{"formula": "wurtzite BeS", "xc": "DFT-r2SCAN", "calculated minimum vertical gap between the valence and conduction bands [eV]": 5.66}
{"formula": "rhombohedral HgGa4As4S", "sg": "R3m, No. 160", "xc": "DFT-HSE06", "calculated minimum vertical gap between the valence and conduction bands [eV]": 1.08, "calculated Eg^SOC [eV]": 0.97}
{"formula": "β-TaON", "sg": "P21/c", "xc": "DFT-HSE06", "calculated minimum vertical gap between the valence and conduction bands [eV]": 3.37, "calculated Eg^SOC [eV]": 3.13, "expt.": "smallest direct gap 2.67 eV (powder, optical), band gap 2.29 eV"}
{"formula": "triclinic Cd2B2O5", "sg": "P-1, No. 2", "xc": "DFT-HSE06", "calculated minimum vertical gap between the valence and conduction bands [eV]": 4.38, "calculated Eg^SOC [eV]": 4.35}
{"formula": "orthorhombic HgCdAsI", "sg": "Pmma, No. 51", "xc": "DFT-HSE06", "calculated minimum vertical gap between the valence and conduction bands [eV]": 2.05, "calculated Eg^SOC [eV]": 1.89}
{"formula": "orthorhombic Y3InO6", "sg": "Ibca, No. 73", "xc": "r²SCAN+rVV10", "calculated minimum vertical gap between the valence and conduction bands [eV]": 3.40, "expt.": "Y1.5In0.5O3 (alloy, Ia-3): band gap 4.7 eV (film, UV-vis transmission)"}
{"formula": "rhombohedral Al2CS", "sg": "R-3m, No. 166", "xc": "DFT-HSE06", "calculated minimum vertical gap between the valence and conduction bands [eV]": 4.03}
{"formula": "hexagonal Zn2Ti3O8", "sg": "P63mc, No. 186", "xc": "DFT-HSE06", "calculated minimum vertical gap between the valence and conduction bands [eV]": 4.12}
{"formula": "monoclinic MnAlCl6", "sg": "C2, No. 5", "xc": "DFT-HSE06", "calculated minimum vertical gap between the valence and conduction bands [eV]": 1.62}
{"formula": "monoclinic La2O2(O2)", "sg": "C2/m, No. 12", "xc": "DFT-HSE06", "calculated minimum vertical gap between the valence and conduction bands [eV]": 5.44, "calculated Eg^SOC [eV]": 5.27}
{"formula": "CrVO4-type TlPO4", "xc": "DFT-HSE06", "calculated minimum vertical gap between the valence and conduction bands [eV]": 2.97, "calculated Eg^SOC [eV]": 2.56}
{"formula": "rhombohedral Zn2Ga2O5", "sg": "R3m, No. 160", "xc": "DFT-HSE06", "calculated minimum vertical gap between the valence and conduction bands [eV]": 2.98, "calculated Eg^SOC [eV]": 2.97}
{"formula": "tetragonal RbLiTe", "sg": "P4/nmm, No. 129", "xc": "DFT-HSE06", "calculated minimum vertical gap between the valence and conduction bands [eV]": 3.12}
{"formula": "monoclinic AgCdInS3", "sg": "Cc, No. 9", "xc": "HSE06+D3", "calculated minimum vertical gap between the valence and conduction bands [eV]": 1.76, "calculated Eg^SOC [eV]": 1.75, "crystallographic density Dx [g/cm³]": 4.96, "energy relative to the most stable decomposition products [meV atom⁻¹]": 14}
{"formula": "orthorhombic Bi2WO6", "sg": "Aea2, No. 41", "xc": "DFT-HSE06", "calculated minimum vertical gap between the valence and conduction bands [eV]": 3.32}
{"formula": "tetragonal MgCd4O5", "sg": "I4/m, No. 87", "xc": "DFT-HSE06", "calculated minimum vertical gap between the valence and conduction bands [eV]": 2.59}
{"formula": "stannite-type Cu2MgSnS4", "xc": "r²SCANh", "calculated minimum vertical gap between the valence and conduction bands [eV]": 1.37, "calculated Eg^SOC [eV]": 1.35, "crystallographic density Dx [g/cm³]": 4.02, "energy relative to the most stable decomposition products [meV atom⁻¹]": -2, "expt.": "band gap 1.6 eV"}
{"formula": "monoclinic AgSbTeO2F6", "sg": "P21/c, No. 14", "xc": "DFT-HSE06", "calculated minimum vertical gap between the valence and conduction bands [eV]": 3.91}
{"formula": "rhombohedral Sr4HfO6", "sg": "R-3c, No. 167", "xc": "r²SCAN0", "calculated minimum vertical gap between the valence and conduction bands [eV]": 6.51, "crystallographic density Dx [g/cm³]": 6.09, "energy relative to the most stable decomposition products [meV atom⁻¹]": 70}
{"formula": "CuGa5Se8", "sg": "C2", "xc": "DFT-HSE06", "calculated minimum vertical gap between the valence and conduction bands [eV]": 1.46, "calculated Eg^SOC [eV]": 1.41}
{"formula": "orthorhombic CaTi5O11", "sg": "Pnma, No. 62", "xc": "DFT-HSE06", "calculated minimum vertical gap between the valence and conduction bands [eV]": 4.59, "crystallographic density Dx [g/cm³]": 3.77, "energy relative to the most stable decomposition products [meV atom⁻¹]": -1}
{"formula": "orthorhombic BiSnSe2I", "sg": "Pnma, No. 62", "xc": "DFT-HSE06", "calculated minimum vertical gap between the valence and conduction bands [eV]": 1.45, "calculated Eg^SOC [eV]": 0.88}
{"formula": "tetragonal SrAu2O4", "sg": "I41/a, No. 88", "xc": "DFT-HSE06", "calculated minimum vertical gap between the valence and conduction bands [eV]": 3.27}
{"formula": "tetragonal LaCdPO", "sg": "P4/nmm, No. 129", "xc": "DFT-HSE06", "calculated minimum vertical gap between the valence and conduction bands [eV]": 2.19, "calculated Eg^SOC [eV]": 2.15, "crystallographic density Dx [g/cm³]": 6.22, "energy relative to the most stable decomposition products [meV atom⁻¹]": 14}
{"formula": "monoclinic Cd2Si2AsP3", "sg": "C2, No. 5", "xc": "r²SCANh", "calculated minimum vertical gap between the valence and conduction bands [eV]": 1.99, "crystallographic density Dx [g/cm³]": 4.28, "energy relative to the most stable decomposition products [meV atom⁻¹]": 3}
{"formula": "chalcopyrite MgGeSb2", "xc": "DFT-HSE06", "calculated minimum vertical gap between the valence and conduction bands [eV]": 0.93, "calculated Eg^SOC [eV]": 0.75}
{"formula": "AlSe", "sg": "P63/mmc", "xc": "HSE06+D3", "calculated minimum vertical gap between the valence and conduction bands [eV]": 3.05, "calculated Eg^SOC [eV]": 1.60, "crystallographic density Dx [g/cm³]": 3.68, "energy relative to the most stable decomposition products [meV atom⁻¹]": 40}
{"formula": "hexagonal BaSn3O4", "sg": "P-62c, No. 190", "xc": "DFT-HSE06", "calculated minimum vertical gap between the valence and conduction bands [eV]": 2.56}
{"formula": "monoclinic Y2O2(O2)", "sg": "C2/m, No. 12", "xc": "DFT-HSE06", "calculated minimum vertical gap between the valence and conduction bands [eV]": 5.90}
{"formula": "monoclinic Bi3AsS3", "sg": "P21/m, No. 11", "xc": "DFT-HSE06", "calculated minimum vertical gap between the valence and conduction bands [eV]": 0.86, "calculated Eg^SOC [eV]": 0.19}
{"formula": "orthorhombic Sr2ThO4", "sg": "Pbam, No. 55", "xc": "DFT-HSE06", "calculated minimum vertical gap between the valence and conduction bands [eV]": 4.99}
{"formula": "orthorhombic BaMg2Si2O7", "sg": "Cmcm, No. 63", "xc": "DFT-HSE06", "calculated minimum vertical gap between the valence and conduction bands [eV]": 6.29}